DFT results

* NiRbF3 (P63/mmc): DFT-PBE density 3.990 g/cm³, mean distance to the nearest neighbour 2.235 Å, lattice constant a 6.064 Å, lattice constant c 5.258 Å, mean distance from the F site to its 2 nearest neighbours 2.034 Å; vs expt.: NiRbF3 (6H, P63/mmc): density 4.74 g/cm³ (powder, X-ray density, X-ray diffraction)
* In2BaSi2 (P4mm): DFT-PBEsol density 4.552 g/cm³, mean distance to the nearest neighbour 2.853 Å, lattice constant a 4.469 Å, lattice constant c 7.730 Å, mean distance from the Ba site to its 9 nearest neighbours 3.489 Å
* PbZnSeTe (R3m): DFT-PBE density 5.727 g/cm³, mean distance to the nearest neighbour 2.673 Å, lattice constant a 4.412 Å, lattice constant c 24.72 Å, mean distance from the Pb site to its 4 nearest neighbours 3.045 Å
* RuZrN2 (P4/mmm): DFT-PBEsol density 8.500 g/cm³, mean distance to the nearest neighbour 2.201 Å, lattice constant a 3.126 Å, lattice constant c 4.403 Å, mean distance from the Ru site to its 6 nearest neighbours 2.208 Å
* TaGe2Sb (R3m): DFT-r2SCAN density 8.958 g/cm³, mean distance to the nearest neighbour 2.646 Å, lattice constant a 3.727 Å, lattice constant c 20.71 Å, mean distance from the Ta site to its 7 nearest neighbours 2.767 Å
* MoRuN2 (P-3m1): DFT-PBE density 9.377 g/cm³, mean distance to the nearest neighbour 2.161 Å, lattice constant a 2.892 Å, lattice constant c 5.501 Å, mean distance from the Ru site to its 6 nearest neighbours 2.167 Å
* sphalerite ZnTe, uniaxial [001] strain of +0.8%: DFT-PBE density 5.416 g/cm³, mean distance to the nearest neighbour 2.678 Å, shortest distance from Te to its first shell of neighbours 2.678 Å, longest distance from Te to its first shell of neighbours 2.678 Å, mean transverse strain -0.269 %; vs expt.: unstrained ZnTe (F-43m): density 5.65 g/cm³
* Y3NaS3TeSe (P-6): DFT-PBEsol density 2.926 g/cm³, mean distance to the nearest neighbour 2.618 Å, lattice constant a 9.540 Å, lattice constant c 4.266 Å, mean distance from the Na site to its 3 nearest neighbours 2.592 Å
* GaAuH4 (Cmmm): PBE+D3(BJ) (remark: doubtful) density 6.827 g/cm³, mean distance to the nearest neighbour 1.608 Å, lattice constant a 5.509 Å, lattice constant b 6.972 Å, lattice constant c 3.429 Å, mean distance from the H site to its first shell of neighbours 1.751 Å
* BiLiF6 (R-3): DFT-PBEsol density 5.021 g/cm³, mean distance to the nearest neighbour 2.020 Å, lattice constant c 14.05 Å, mean distance from the Bi site to its 6 nearest neighbours 2.020 Å; vs expt.: a = 5.181, c = 13.99 Å (powder XRD)
* Zr3PbBa2O9 (P4/mmm): DFT-PBEsol density 6.878 g/cm³, mean distance to the nearest neighbour 2.252 Å, lattice constant a 4.168 Å, lattice constant c 12.50 Å, mean distance from the Zr site to its 6 nearest neighbours 2.084 Å
* SnIn2CdO6 (P-6m2): DFT-PBE density 6.407 g/cm³, mean distance to the nearest neighbour 2.101 Å, lattice constant a 3.603 Å, lattice constant c 12.84 Å, mean distance from the Sn site to its 5 nearest neighbours 2.050 Å
* InPt4La (F-43m), +0.5% (001) biaxial strain: DFT-PBEsol density 15.37 g/cm³, mean distance to the nearest neighbour 2.839 Å, shortest distance from Pt to its first shell of neighbours 2.683 Å, longest distance from Pt to its first shell of neighbours 2.725 Å, strain normal to the (001) plane -0.595 %
* GeSe2 (P-3m1): rVV10 density 5.414 g/cm³, mean distance to the nearest neighbour 2.635 Å, lattice constant a 3.711 Å, lattice constant c 5.931 Å, shortest distance from Ge to another atom 2.635 Å; vs expt.: GeSe2 (orthorhombic): density 4.345 g/cm³
* HfSe2 (Fm-3m): DFT (LDA) density 8.466 g/cm³, mean distance to the nearest neighbour 2.778 Å, lattice constant a 6.415 Å, mean distance from the Se site to its 4 nearest neighbours 2.778 Å; vs expt.: HfSe2 (P-3m1): density 7.46 g/cm³
* WRuCN (P63mc): DFT-r2SCAN density 12.25 g/cm³, mean distance to the nearest neighbour 2.055 Å, lattice constant a 2.889 Å, lattice constant c 11.67 Å, mean distance from the W site to its 6 nearest neighbours 2.170 Å